Relaxed structures from a DFT study of K on Sr's site in SrTiO3 (Pm-3m)

They can include metastable forms and reference structures, such as a clean host or a free molecule. Learned potentials proposed many of the starting structures, and made any amorphous part.

A periodic cell (1 K, 36 O, 11 Sr and 12 Ti atoms, charge -1), relaxed in r2SCAN:
60
Lattice="3.9067 7.8133 3.9067 3.9067 3.9067 -7.8133 -3.9067 7.8133 -3.9067" pbc="T T T"
O 0.003 9.739 -9.731
O 1.969 9.758 -7.816
Sr -0.006 11.72 -7.825
O 1.957 13.694 -7.816
O 0.002 5.863 -5.859
Ti 1.956 5.859 -5.878
O -1.911 7.816 -5.903
O 1.938 7.816 -5.853
Ti -1.962 9.753 -5.861
O 0.006 9.784 -5.879
Ti 1.954 9.77 -5.877
O 3.906 9.752 -5.864
O 1.966 11.722 -5.875
O 0.003 13.676 -5.861
Ti 1.958 13.688 -5.866
O 3.907 13.688 -5.876
O 1.915 3.908 -5.824
O 3.907 5.901 -5.832
O 1.949 15.626 -5.845
O -1.919 5.83 -3.911
O 1.951 5.876 -3.908
Sr -0.007 7.809 -3.914
Sr 3.905 7.815 -3.913
O 5.828 9.728 -3.908
O -1.907 9.806 -3.915
O 1.953 9.771 -3.91
Sr -0.001 11.72 -3.913
Sr 3.915 11.726 -3.914
O 1.969 13.658 -3.914
O 5.82 13.712 -3.909
Sr 3.906 15.629 -3.916
O 0.002 1.992 -1.987
O -1.95 3.912 -1.953
O 1.967 3.912 -1.972
Ti -1.97 5.856 -1.974
O 0.005 5.853 -1.954
Ti 1.944 5.853 -1.959
Ti -1.967 9.751 -1.968
Ti 1.948 9.771 -1.96
Ti 5.864 9.787 -1.962
O 1.976 11.722 -1.964
O 0.005 13.639 -1.998
Ti 1.949 13.681 -1.952
O -1.906 7.82 -1.915
O 1.949 7.818 -1.947
O 0.007 9.789 -1.947
O 3.907 9.752 -1.949
Sr 0.001 3.898 -0.006
O 1.948 5.851 -0.008
Sr 0 7.811 -0.007
Sr 3.909 7.815 -0.001
O 1.954 9.783 -0.003
O 5.858 9.77 -0.004
Sr -0.003 11.723 -0.007
Sr 3.904 11.72 -0.005
O 1.957 3.911 1.946
O 1.913 7.816 1.908
Ti 1.964 5.857 1.959
Ti 1.964 9.752 1.953
K 3.905 7.812 3.901

A periodic cell (1 K, 36 O, 11 Sr and 12 Ti atoms, charge +1), relaxed in r2SCAN with forces of up to 0.23 eV/Å left:
60
Lattice="3.9067 7.8133 3.9067 3.9067 3.9067 -7.8133 -3.9067 7.8133 -3.9067" pbc="T T T"
Ti 1.923 9.656 -9.785
O 1.358 12.014 -9.712
O 1.978 9.835 -7.852
O 1.999 5.902 -7.796
Sr 3.95 11.734 -7.768
O 2.077 13.78 -7.798
Sr 3.941 15.652 -7.769
Sr -0.062 11.662 -7.671
Ti 1.83 5.806 -5.879
O 0.024 5.934 -5.853
O 2.176 7.771 -5.873
O 5.686 7.824 -5.881
O 0.036 9.711 -5.89
Ti 1.98 9.756 -5.881
O 3.913 9.857 -5.87
O 1.961 11.727 -5.87
O 0.007 13.645 -5.856
Ti 1.97 13.7 -5.892
O 4.192 5.299 -5.794
Ti -1.978 9.742 -5.839
Ti 5.836 9.804 -5.848
O 3.945 13.716 -5.799
O 1.911 15.62 -5.791
O 3.901 17.452 -5.843
Sr 0.05 7.827 -3.967
Sr 0.058 11.769 -3.993
O 1.968 1.985 -3.904
O -1.929 5.885 -3.896
O 2.017 5.885 -3.938
O 5.824 9.702 -3.916
O 1.961 9.767 -3.91
O -1.839 9.856 -3.915
Sr 3.878 11.715 -3.923
O 1.975 13.645 -3.885
Sr 3.856 15.613 -3.908
Sr 3.915 7.845 -3.848
O 0.014 1.986 -1.983
O -1.867 3.941 -1.957
O 1.896 3.942 -1.978
Ti 1.949 5.893 -1.959
O -0.049 6.089 -1.982
O 0.03 9.673 -1.951
Ti 5.896 9.781 -1.951
Ti -1.78 9.934 -1.979
O -0.02 13.571 -1.999
Ti 1.871 13.684 -1.956
O 1.96 15.627 -1.999
O 2.025 7.826 -1.94
O 3.914 9.743 -1.94
Ti 2.03 9.775 -1.949
O 1.994 11.721 -1.931
O 5.756 11.707 -1.943
Sr 0.02 3.935 -0.052
O 1.93 5.853 -0.009
Sr 3.929 7.817 -0.019
O 1.945 9.792 0.017
Sr 3.919 11.687 -0.002
O 1.942 7.821 1.91
Ti 1.978 9.712 1.974
K 3.862 7.765 3.814

A periodic cell (1 K, 36 O, 11 Sr and 12 Ti atoms, charge +1), relaxed in r2SCAN with forces of up to 0.24 eV/Å left:
60
Lattice="3.9067 7.8133 3.9067 3.9067 3.9067 -7.8133 -3.9067 7.8133 -3.9067" pbc="T T T"
O 1.948 11.708 -9.738
O 1.988 5.909 -7.791
O 2.012 9.759 -7.835
Sr -0.005 11.672 -7.759
Sr 3.931 11.699 -7.785
O 2.02 13.622 -7.809
Sr 3.93 15.624 -7.744
Ti 1.805 5.892 -5.88
O 4.213 6.473 -5.872
O 5.289 7.56 -5.865
O 1.89 7.833 -5.854
Ti -1.961 9.724 -5.851
O -0.005 9.776 -5.939
Ti 1.943 9.758 -5.882
Ti 1.964 13.679 -5.893
O 2.065 3.949 -5.838
O 0.01 5.849 -5.842
O 3.885 9.868 -5.84
Ti 5.804 9.895 -5.845
O 1.898 11.72 -5.845
O 3.937 13.622 -5.814
O 1.983 15.614 -5.846
O 3.929 17.515 -5.825
Sr 0.023 7.77 -3.963
Sr 0.037 11.709 -4.002
Sr 0.02 3.89 -3.911
O 2.059 5.889 -3.937
O -1.798 9.736 -3.916
O 1.927 9.749 -3.891
O 5.832 9.667 -3.933
Sr 3.848 11.738 -3.917
O 1.951 13.639 -3.891
Sr 3.86 15.634 -3.919
Sr 3.861 7.861 -3.788
O 0.017 1.997 -1.974
O 1.966 3.908 -1.981
Ti -1.955 5.833 -1.994
Ti 1.965 5.842 -1.958
O 0.011 5.868 -2.023
Ti -1.764 9.611 -1.986
O 3.938 9.768 -1.951
Ti 5.917 9.805 -1.961
O -0.074 13.398 -1.978
Ti 1.825 13.636 -1.966
O 1.938 15.588 -2.015
O 3.908 5.9 -1.929
O 1.921 7.827 -1.904
Ti 2.015 9.784 -1.946
O 0.031 9.937 -1.912
O 2.07 11.717 -1.949
Sr -0.036 3.959 -0.126
O 1.916 5.77 0.023
Sr 3.938 7.839 -0.034
O 1.964 9.771 0.018
O 5.855 9.766 -0.022
O 1.963 13.635 -0.014
K 0.009 15.63 -0.015
O 2 7.787 1.909
O 1.958 11.709 1.938
Ti 1.979 9.801 1.966

A periodic cell (1 K, 78 O, 25 Sr and 26 Ti atoms, charge +1), relaxed in r2SCAN:
130
Lattice="11.72 3.9067 0 0 11.72 -3.9067 3.9067 0 11.72" pbc="T T T"
Ti 1.903 9.631 -1.958
O 7.777 9.687 -1.953
Ti 5.826 9.789 -1.951
Ti 9.739 9.757 -1.959
O 11.717 9.827 -1.958
O 5.925 11.715 -1.957
Ti 9.778 13.657 -1.969
O 2.051 7.832 -1.932
O 5.703 7.833 -1.947
O 3.814 10.033 -1.945
O 9.674 11.69 -1.915
O 11.682 13.528 -1.939
O 7.796 13.656 -1.936
Sr 3.952 3.925 -0.072
Sr 11.69 7.811 -0.063
O 5.849 1.958 0
O 2.038 2.052 -0.011
Sr 7.799 3.88 -0.038
O 1.94 5.838 -0.008
O 5.856 5.853 0.007
O 9.757 5.881 0.016
Sr 3.9 7.813 0.008
Sr 7.772 7.811 -0.039
O 9.762 9.711 0.01
O 5.83 9.759 0
O 1.923 9.855 -0.029
Sr 7.81 11.697 0.003
Sr 11.663 11.692 0.01
O 9.754 13.659 0.009
Sr 3.943 11.724 0.067
O 3.914 1.844 1.95
Ti 2.103 2.121 1.946
O 3.88 5.761 1.945
Ti 9.622 5.796 1.939
O 2.02 7.818 1.904
O 7.825 9.598 1.943
O 11.705 13.602 1.95
O 1.331 0.297 1.987
Ti 5.928 1.94 1.963
O 1.777 3.921 1.956
O 5.877 3.902 1.956
O 9.637 3.872 1.974
O 11.985 5.288 1.994
Ti 1.902 5.921 1.951
Ti 5.765 5.851 1.954
O 7.815 5.952 1.972
O 10.042 7.725 1.972
O 5.756 7.791 1.95
Ti 5.846 9.749 1.97
Ti 9.764 9.713 1.96
Ti 1.938 9.791 1.961
O 3.896 9.81 1.954
O 11.713 9.881 1.957
O 5.924 11.696 1.953
O 9.679 11.68 1.951
Ti 9.738 13.629 1.959
O 2.049 2.042 3.924
O 5.827 1.956 3.914
Sr 7.787 3.869 3.94
O 9.822 5.825 3.886
O 5.847 5.857 3.902
Sr 3.882 7.83 3.927
Sr 7.773 7.811 3.939
O 9.755 9.731 3.903
O 5.866 9.751 3.902
O 13.667 9.763 3.895
Sr 3.889 11.717 3.923
Sr 7.802 11.702 3.911
Sr 11.691 11.728 3.925
O 9.757 13.645 3.903
O 13.647 13.656 3.885
Sr 11.641 3.836 4.028
Sr 3.942 3.941 3.989
Sr 11.705 7.832 3.976
O 7.812 5.842 5.833
Ti 9.76 5.845 5.849
O 11.722 5.871 5.849
O 3.89 9.726 5.802
O 5.903 11.719 5.827
O 13.652 11.713 5.833
O 11.702 13.645 5.845
O 3.911 1.909 5.917
Ti 5.856 1.944 5.891
O 7.804 1.978 5.852
O 5.834 3.906 5.871
O 9.773 3.89 5.886
O 13.632 3.911 5.864
O 3.901 5.87 5.857
Ti 5.849 5.863 5.868
Ti 13.669 5.871 5.852
O 5.863 7.813 5.863
O 9.747 7.798 5.855
O 13.688 7.824 5.893
O 7.801 9.746 5.854
O 11.706 9.745 5.863
Ti 5.827 9.764 5.881
Ti 9.737 9.751 5.862
Ti 13.656 9.777 5.863
O 9.741 11.706 5.862
Ti 9.75 13.667 5.853
Ti 13.649 13.674 5.866
K 15.55 15.569 7.707
O 5.882 1.945 7.814
Sr 3.886 3.888 7.807
Sr 7.812 3.881 7.804
Sr 11.703 3.906 7.822
O 5.862 5.895 7.812
O 9.76 5.87 7.81
O 13.644 5.86 7.824
Sr 3.861 7.789 7.785
Sr 7.811 7.788 7.787
Sr 11.714 7.807 7.817
O 5.868 9.781 7.827
O 9.722 9.754 7.818
O 13.66 9.793 7.815
Sr 7.837 11.714 7.755
Sr 11.708 11.702 7.809
O 13.607 13.602 7.805
O 3.906 1.966 9.726
O 7.815 1.987 9.748
O 5.82 3.912 9.721
O 13.585 3.901 9.721
O 13.705 7.812 9.749
Ti 5.842 1.903 9.788
O 9.791 3.91 9.758
Ti 5.849 5.774 9.76
O 7.799 5.801 9.772
Ti 13.679 5.848 9.761
Ti 9.758 5.87 9.754
O 11.696 5.937 9.779

A periodic cell (1 K, 78 O, 25 Sr and 26 Ti atoms, charge +1), relaxed in r2SCAN:
130
Lattice="11.72 3.9067 0 0 11.72 -3.9067 3.9067 0 11.72" pbc="T T T"
O 3.898 9.64 -2.009
Ti 5.838 9.794 -1.951
Ti 9.735 9.812 -1.974
O 7.815 13.602 -2.014
Ti 9.807 13.722 -1.973
O 1.851 7.784 -1.862
Ti 1.947 9.695 -1.946
O 7.79 9.896 -1.909
O 2.101 11.689 -1.939
O 9.851 11.735 -1.949
O 5.698 11.752 -1.942
O 11.723 13.721 -1.86
Sr 3.939 3.903 -0.087
Sr 11.591 7.848 -0.144
O 5.778 1.948 0.003
O 2.134 1.954 -0.002
Sr 7.819 3.926 -0.028
K 11.716 3.932 0.001
O 5.891 5.873 0.007
O 9.657 5.92 0.001
Sr 3.92 7.844 -0.037
Sr 7.769 7.845 -0.028
O 2.025 9.774 0.008
O 5.791 9.751 -0.002
O 9.796 9.771 -0.01
Sr 7.806 11.736 0.004
Sr 11.659 11.736 -0.023
O 9.694 13.687 -0.013
O 1.87 5.693 0.056
Sr 3.948 11.696 0.063
Ti 2.133 1.791 1.943
O 6.038 3.923 1.933
O 3.841 5.566 1.905
Ti 9.619 5.927 1.938
Ti 1.899 6.028 1.949
O 11.833 6.047 1.887
O 12.677 7.296 1.938
O 2.132 7.799 1.944
O 7.789 9.642 1.9
O 5.967 11.716 1.937
O 9.62 11.725 1.943
O 11.721 13.529 1.866
Ti 9.749 13.677 1.947
Ti 5.921 1.985 1.958
O 3.902 2.252 2.026
O 9.749 3.966 1.968
Ti 5.747 5.842 1.951
O 7.794 5.998 2.024
O 5.662 7.786 1.957
O 9.841 7.84 1.963
Ti 5.836 9.768 1.98
Ti 9.734 9.777 1.952
Ti 1.931 9.86 1.96
O 3.894 9.904 2.018
O 11.711 9.942 2.003
O 1.971 5.693 3.844
O 1.956 1.912 3.907
O 5.904 1.971 3.904
Sr 7.805 3.909 3.918
Sr 11.702 3.915 3.922
O 5.778 5.843 3.898
O 9.826 5.877 3.895
Sr 7.771 7.84 3.927
Sr 3.905 7.854 3.947
O 5.907 9.751 3.9
O 9.701 9.777 3.905
Sr 3.898 11.747 3.941
Sr 7.788 11.723 3.907
Sr 11.665 11.767 3.936
O 9.84 13.684 3.891
O 13.595 13.661 3.888
Sr 3.939 3.914 4.004
Sr 11.607 7.854 4.03
O 3.902 1.843 5.835
O 9.879 3.908 5.843
O 7.803 5.756 5.791
Ti 13.662 5.903 5.847
O 5.937 7.802 5.835
O 3.894 9.664 5.782
O 11.704 9.69 5.814
O 5.82 11.709 5.829
O 13.583 11.697 5.775
Ti 5.854 1.954 5.889
O 7.811 2.07 5.912
O 5.753 3.909 5.886
O 13.531 3.907 5.87
O 3.889 5.946 5.895
Ti 5.847 5.873 5.858
Ti 9.749 5.854 5.85
O 11.71 5.962 5.905
O 9.662 7.815 5.871
O 13.752 7.805 5.891
Ti 5.824 9.783 5.892
O 7.802 9.839 5.91
Ti 9.732 9.775 5.867
Ti 13.648 9.794 5.851
O 9.826 11.724 5.854
Ti 9.748 13.684 5.855
O 11.706 13.736 5.917
Ti 13.664 13.72 5.868
O 5.81 1.932 7.81
Sr 3.894 3.901 7.808
Sr 7.797 3.898 7.809
Sr 11.702 3.931 7.823
O 13.706 5.849 7.814
O 5.905 5.891 7.823
O 9.689 5.852 7.809
Sr 3.891 7.817 7.807
Sr 7.81 7.801 7.801
Sr 11.705 7.824 7.819
O 5.831 9.678 7.823
O 9.802 9.792 7.814
O 13.601 9.802 7.794
Sr 7.841 11.677 7.761
Sr 11.714 11.742 7.792
O 13.683 13.615 7.804
O 7.818 1.885 9.667
O 5.933 3.898 9.726
O 13.691 3.904 9.731
O 3.89 5.777 9.701
O 11.699 5.784 9.71
O 9.853 7.822 9.748
O 13.556 7.829 9.731
Ti 5.848 1.932 9.796
O 3.9 2.059 9.786
O 9.683 3.913 9.768
Ti 5.848 5.82 9.764
O 7.795 5.948 9.833
Ti 9.761 5.879 9.758
Ti 13.663 5.873 9.758

A periodic cell (1 K, 78 O, 25 Sr and 26 Ti atoms, charge -1), relaxed in r2SCAN:
130
Lattice="11.72 3.9067 0 0 11.72 -3.9067 3.9067 0 11.72" pbc="T T T"
O 5.858 13.671 -3.907
Ti 1.938 9.768 -1.966
Ti 5.854 9.765 -1.954
O 7.811 9.765 -1.954
Ti 9.765 9.764 -1.954
O 5.853 11.717 -1.954
Ti 9.771 13.683 -1.966
O 1.958 7.807 -1.947
O 3.911 9.756 -1.946
O 1.992 11.719 -1.914
O 9.76 11.712 -1.946
O 11.72 13.635 -1.916
O 7.808 13.661 -1.948
O 1.993 1.987 0.001
Sr 3.906 3.901 0.001
Sr 7.827 3.904 -0.002
O 1.953 5.852 0
O 5.864 5.859 -0.001
O 9.726 5.895 0.003
Sr 3.902 7.815 -0.003
Sr 7.816 7.811 -0.003
Sr 11.72 7.794 -0.002
O 1.962 9.757 0.005
O 5.861 9.766 0
O 9.767 9.758 0.002
Sr 3.903 11.716 0
Sr 7.816 11.72 -0.004
Sr 11.718 11.717 -0.004
O 9.758 13.661 0.003
Ti 1.94 1.935 1.945
Ti 9.773 5.851 1.943
O 5.858 7.814 1.95
Ti 9.767 13.671 1.949
O 11.718 13.67 1.946
O 3.913 1.961 1.962
Ti 5.859 1.952 1.954
O 1.96 3.911 1.962
O 5.866 3.907 1.952
O 9.727 3.903 1.991
Ti 1.953 5.853 1.952
O 3.906 5.861 1.951
Ti 5.862 5.861 1.951
O 7.806 5.867 1.961
O 11.718 5.895 1.99
O 1.952 7.809 1.953
O 9.759 7.816 1.965
Ti 1.952 9.763 1.953
O 3.908 9.766 1.96
Ti 5.862 9.767 1.956
O 7.815 9.768 1.952
Ti 9.768 9.761 1.956
O 11.719 9.761 1.954
O 1.952 11.718 1.953
O 5.861 11.718 1.958
O 9.768 11.717 1.955
O 7.813 13.671 1.954
O 1.96 1.959 3.913
O 5.86 1.951 3.909
Sr 3.903 3.901 3.902
Sr 7.813 3.903 3.902
Sr 11.717 3.901 3.89
O 1.952 5.858 3.907
O 5.855 5.858 3.904
O 9.757 5.865 3.913
Sr 3.903 7.814 3.906
Sr 7.813 7.811 3.906
Sr 11.721 7.807 3.906
O 5.869 9.757 3.9
O 9.769 9.765 3.909
Sr 3.905 11.719 3.92
Sr 7.812 11.719 3.911
Sr 11.723 11.722 3.909
O 9.768 13.671 3.904
O 13.664 13.666 3.901
O 3.906 9.728 5.819
O 5.898 11.716 5.821
O 3.906 1.951 5.864
Ti 5.858 1.951 5.863
O 5.858 3.905 5.857
O 9.765 3.903 5.856
O 3.905 5.862 5.86
Ti 5.857 5.861 5.857
O 7.81 5.854 5.86
Ti 9.763 5.856 5.856
O 11.718 5.856 5.856
Ti 13.673 5.859 5.859
O 5.865 7.805 5.851
O 9.766 7.809 5.864
O 13.673 7.814 5.861
Ti 5.85 9.771 5.867
O 7.818 9.753 5.853
Ti 9.763 9.762 5.862
O 11.719 9.763 5.861
Ti 13.672 9.767 5.86
O 9.761 11.716 5.86
O 13.666 11.716 5.852
Ti 9.765 13.671 5.858
O 11.716 13.664 5.853
Ti 13.683 13.681 5.868
O 5.866 1.958 7.808
Sr 3.906 3.903 7.817
Sr 7.809 3.901 7.817
Sr 11.722 3.904 7.812
O 5.858 5.863 7.811
O 9.763 5.856 7.813
O 13.666 5.866 7.809
Sr 3.903 7.826 7.814
Sr 7.809 7.812 7.815
Sr 11.723 7.808 7.816
O 5.896 9.729 7.813
O 9.763 9.763 7.814
O 13.673 9.772 7.812
Sr 7.796 11.715 7.814
Sr 11.718 11.72 7.813
O 13.636 13.635 7.81
K 15.624 15.623 7.812
O 3.907 1.989 9.733
O 13.635 3.908 9.728
Ti 5.851 1.938 9.778
O 7.819 1.96 9.758
O 5.868 3.91 9.758
O 9.773 3.905 9.766
Ti 13.684 5.848 9.775
O 3.906 5.857 9.765
Ti 5.86 5.856 9.766
O 7.814 5.858 9.766
Ti 9.769 5.857 9.766
O 11.714 5.867 9.759
O 9.766 7.811 9.766
O 13.665 7.817 9.758

A periodic cell (78 O, 26 Sr and 26 Ti atoms), relaxed in r2SCAN with forces of up to 0.11 eV/Å left:
130
Lattice="11.72 3.9067 0 0 11.72 -3.9067 3.9067 0 11.72" pbc="T T T"
O 3.906 9.654 -2.009
Ti 9.767 9.774 -1.951
O 2.064 11.713 -1.962
O 9.873 11.717 -1.959
O 7.813 13.556 -2.007
Ti 9.762 13.679 -1.95
O 1.847 7.807 -1.942
Ti 1.952 9.784 -1.948
Ti 5.857 9.773 -1.95
O 7.814 9.864 -1.898
O 5.753 11.715 -1.945
O 11.716 13.775 -1.901
O 5.806 1.94 0
O 2.008 1.956 0.001
Sr 3.902 3.909 0
Sr 7.808 3.913 0.004
Sr 11.718 3.911 0.007
O 1.901 5.84 0.004
O 5.916 5.866 0.002
O 9.716 5.854 0
Sr 3.902 7.821 0.001
Sr 7.809 7.811 -0.002
Sr 11.72 7.817 0.006
O 5.805 9.75 0
O 2.008 9.763 0.002
O 9.824 9.765 0.001
Sr 3.904 11.726 0.001
Sr 7.813 11.725 -0.001
Sr 11.713 11.726 0
O 9.713 13.668 0
O 5.977 3.901 1.944
O 3.907 5.732 1.902
O 11.722 5.734 1.903
O 2.073 7.8 1.948
O 7.818 9.642 1.898
O 5.984 11.712 1.941
O 11.72 13.547 1.902
Ti 1.946 1.975 1.958
Ti 5.86 1.961 1.96
O 3.909 2.059 2.008
O 1.843 3.899 1.964
O 9.651 3.902 1.956
Ti 1.939 5.886 1.956
Ti 5.843 5.863 1.954
Ti 9.759 5.862 1.954
O 7.815 5.974 2.007
O 5.744 7.805 1.964
O 9.889 7.809 1.95
Ti 1.944 9.788 1.959
Ti 5.855 9.768 1.958
Ti 9.758 9.765 1.958
O 3.909 9.874 2.008
O 11.724 9.883 2.01
O 9.648 11.715 1.957
Ti 9.761 13.674 1.959
O 1.903 1.933 3.908
O 5.914 1.957 3.907
Sr 3.906 3.914 3.909
Sr 7.809 3.907 3.904
Sr 11.716 3.915 3.905
O 5.809 5.843 3.908
O 2.012 5.853 3.907
O 9.821 5.86 3.907
Sr 3.902 7.818 3.909
Sr 7.808 7.814 3.91
Sr 11.716 7.817 3.908
O 5.919 9.774 3.905
O 9.712 9.755 3.907
Sr 3.903 11.725 3.911
Sr 7.812 11.72 3.916
Sr 11.709 11.729 3.911
O 9.82 13.677 3.906
O 13.617 13.654 3.907
O 3.907 1.828 5.811
O 7.816 5.744 5.81
O 5.967 7.808 5.846
O 3.909 9.66 5.802
O 11.723 9.658 5.806
Ti 5.854 1.952 5.866
O 7.814 2.066 5.912
O 5.749 3.9 5.87
O 9.884 3.902 5.854
O 13.554 3.891 5.868
Ti 5.856 5.862 5.86
Ti 9.763 5.86 5.861
Ti 13.672 5.878 5.862
O 3.909 5.958 5.915
O 11.722 5.964 5.915
O 9.66 7.81 5.867
O 13.789 7.8 5.857
Ti 5.858 9.769 5.865
Ti 9.762 9.768 5.864
Ti 13.671 9.778 5.862
O 7.815 9.863 5.918
O 5.757 11.716 5.871
O 9.87 11.715 5.853
O 13.57 11.709 5.865
Ti 9.758 13.677 5.866
Ti 13.671 13.686 5.863
O 11.721 13.765 5.915
O 5.806 1.932 7.814
Sr 3.911 3.912 7.818
Sr 7.807 3.91 7.819
Sr 11.714 3.913 7.819
O 9.713 5.847 7.814
O 5.918 5.865 7.814
O 13.728 5.853 7.815
Sr 3.908 7.818 7.814
Sr 7.811 7.814 7.817
Sr 11.716 7.819 7.816
O 5.801 9.75 7.812
O 9.825 9.772 7.812
O 13.617 9.756 7.813
Sr 7.81 11.729 7.818
Sr 11.716 11.725 7.818
O 13.731 13.67 7.811
O 7.813 1.85 9.711
O 3.907 5.753 9.714
O 11.72 5.754 9.715
O 3.906 2.045 9.82
Ti 5.858 1.961 9.776
O 5.96 3.901 9.756
O 9.669 3.902 9.775
O 13.774 3.9 9.765
Ti 5.858 5.872 9.771
Ti 9.763 5.867 9.771
Ti 13.67 5.87 9.77
O 7.814 5.951 9.824
O 9.87 7.809 9.757
O 13.575 7.809 9.77

A periodic cell (1 K, 36 O, 11 Sr and 12 Ti atoms, charge +1), relaxed in HSE06 with forces of up to 0.18 eV/Å left:
60
Lattice="3.9067 7.8133 3.9067 3.9067 3.9067 -7.8133 -3.9067 7.8133 -3.9067" pbc="T T T"
O 0.019 9.719 -9.732
O 1.977 5.912 -7.789
O 2.007 9.763 -7.834
Sr -0.007 11.671 -7.755
Sr 3.931 11.694 -7.787
O 2.024 13.611 -7.797
Sr 3.923 15.626 -7.754
Ti 1.778 5.891 -5.883
O 4.249 6.465 -5.873
O 5.283 7.513 -5.859
O 1.909 7.833 -5.85
O -0.002 9.763 -5.937
Ti 1.937 9.757 -5.889
Ti 1.965 13.675 -5.902
O 1.986 15.613 -5.855
O 5.852 15.619 -5.865
O 2.031 3.945 -5.838
O 0.01 5.865 -5.84
Ti -1.961 9.714 -5.848
O 3.891 9.858 -5.841
Ti 5.802 9.929 -5.842
O 1.907 11.717 -5.842
O 3.94 13.631 -5.821
Sr 0.032 7.774 -3.962
Sr 0.039 11.709 -4.007
Sr 0.023 3.885 -3.908
O 2.049 5.883 -3.939
O -1.786 9.729 -3.925
O 5.833 9.673 -3.936
O 1.932 9.755 -3.888
Sr 3.841 11.74 -3.915
O 1.948 13.643 -3.884
Sr 3.856 15.64 -3.919
Sr 3.857 7.859 -3.8
O 0.017 2.011 -1.961
O 1.981 3.911 -1.973
Ti -1.953 5.827 -2
O 0.012 5.846 -2.018
Ti 1.965 5.84 -1.958
Ti -1.751 9.597 -1.994
O 3.933 9.765 -1.958
Ti 5.918 9.808 -1.959
O -0.07 13.427 -1.983
Ti 1.807 13.637 -1.97
O 1.926 15.59 -2.015
O 3.909 5.895 -1.936
O -1.929 7.795 -1.928
O 1.922 7.827 -1.913
Ti 2.03 9.782 -1.949
O 0.033 9.915 -1.91
O 2.051 11.718 -1.949
Sr -0.032 3.966 -0.109
K 0.01 0.016 -0.001
O 1.921 5.784 0.025
Sr 3.937 7.838 -0.045
O 1.973 9.774 0.024
O 5.853 9.765 -0.025
O 1.959 13.63 -0.009
O 1.992 7.793 1.919
Ti 1.974 9.821 1.964

A periodic cell (1 K, 36 O, 11 Sr and 12 Ti atoms, charge -1), relaxed in HSE06:
60
Lattice="3.9067 7.8133 3.9067 3.9067 3.9067 -7.8133 -3.9067 7.8133 -3.9067" pbc="T T T"
O 0.003 9.739 -9.731
O 1.969 9.758 -7.816
Sr -0.006 11.72 -7.825
O 1.957 13.694 -7.816
O 0.002 5.863 -5.859
Ti 1.956 5.859 -5.878
O -1.911 7.816 -5.903
O 1.938 7.816 -5.853
Ti -1.962 9.753 -5.861
O 0.006 9.784 -5.879
Ti 1.954 9.77 -5.877
O 3.906 9.752 -5.864
O 1.966 11.722 -5.875
O 0.003 13.676 -5.861
Ti 1.958 13.688 -5.866
O 3.907 13.688 -5.876
O 1.915 3.908 -5.824
O 3.907 5.901 -5.832
O 1.949 15.626 -5.845
O -1.919 5.83 -3.911
O 1.951 5.876 -3.908
Sr -0.007 7.809 -3.914
Sr 3.905 7.815 -3.913
O 5.828 9.728 -3.908
O -1.907 9.806 -3.915
O 1.953 9.771 -3.91
Sr -0.001 11.72 -3.913
Sr 3.915 11.726 -3.914
O 1.969 13.658 -3.914
O 5.82 13.712 -3.909
Sr 3.906 15.629 -3.916
O 0.002 1.992 -1.987
O -1.95 3.912 -1.953
O 1.967 3.912 -1.972
Ti -1.97 5.856 -1.974
O 0.005 5.853 -1.954
Ti 1.944 5.853 -1.959
Ti -1.967 9.751 -1.968
Ti 1.948 9.771 -1.96
Ti 5.864 9.787 -1.962
O 1.976 11.722 -1.964
O 0.005 13.639 -1.998
Ti 1.949 13.681 -1.952
O -1.906 7.82 -1.915
O 1.949 7.818 -1.947
O 0.007 9.789 -1.947
O 3.907 9.752 -1.949
Sr 0.001 3.898 -0.006
O 1.948 5.851 -0.008
Sr 0 7.811 -0.007
Sr 3.909 7.815 -0.001
O 1.954 9.783 -0.003
O 5.858 9.77 -0.004
Sr -0.003 11.723 -0.007
Sr 3.904 11.72 -0.005
O 1.957 3.911 1.946
O 1.913 7.816 1.908
Ti 1.964 5.857 1.959
Ti 1.964 9.752 1.953
K 3.905 7.812 3.901

A periodic cell (1 K, 36 O, 11 Sr and 12 Ti atoms, net moment 1 μB), relaxed in HSE06 with forces of up to 0.17 eV/Å left:
60
Lattice="3.9067 7.8133 3.9067 3.9067 3.9067 -7.8133 -3.9067 7.8133 -3.9067" pbc="T T T"
O 0.004 9.74 -9.726
O 1.964 11.751 -9.734
O 1.985 9.756 -7.816
Sr 0 11.71 -7.798
O 1.947 13.688 -7.809
Sr 3.918 15.636 -7.793
Ti 1.838 5.859 -5.874
O 3.911 5.859 -5.887
O 2.058 7.783 -5.852
O 5.736 7.777 -5.862
Ti -1.972 9.745 -5.857
O 0.023 9.707 -5.9
Ti 1.95 9.78 -5.876
Ti 5.834 9.788 -5.853
O 1.927 11.714 -5.869
Ti 1.96 13.691 -5.877
O 3.904 13.66 -5.894
O 5.846 15.636 -5.868
O 1.96 3.936 -5.829
O -0.002 5.898 -5.843
O 3.904 9.816 -5.846
Ti 5.868 13.663 -5.844
O 1.964 15.633 -5.844
Sr 0.013 11.73 -3.951
O 1.945 1.968 -3.914
Sr -0.005 3.899 -3.881
O 1.953 5.88 -3.905
Sr -0.004 7.811 -3.911
Sr 3.911 7.84 -3.87
O 5.84 9.726 -3.909
O -1.854 9.792 -3.922
O 1.943 9.757 -3.907
Sr 3.892 11.724 -3.93
O 1.974 13.656 -3.911
O 5.776 13.705 -3.92
Sr 3.884 15.637 -3.931
O 0.005 2.008 -1.967
O 1.994 3.91 -1.97
Ti -1.958 5.849 -1.972
O -0.003 5.864 -1.967
Ti 1.956 5.856 -1.962
Ti -1.842 9.761 -1.974
O 3.919 9.772 -1.962
Ti 5.899 9.781 -1.962
O 2 11.722 -1.965
O -0.015 13.569 -2
Ti 1.889 13.678 -1.952
O 1.944 15.618 -2.009
O 3.906 5.886 -1.942
O 1.945 7.826 -1.938
O 0.01 9.82 -1.927
Ti 2.006 9.779 -1.95
Sr 0.003 3.91 -0.033
O 1.929 5.836 -0.001
Sr 0.016 7.803 0.004
Sr 3.907 7.816 -0.005
O 1.972 9.785 -0.005
O 1.968 13.646 -0.008
O 1.945 7.807 1.902
K 3.902 7.812 3.887
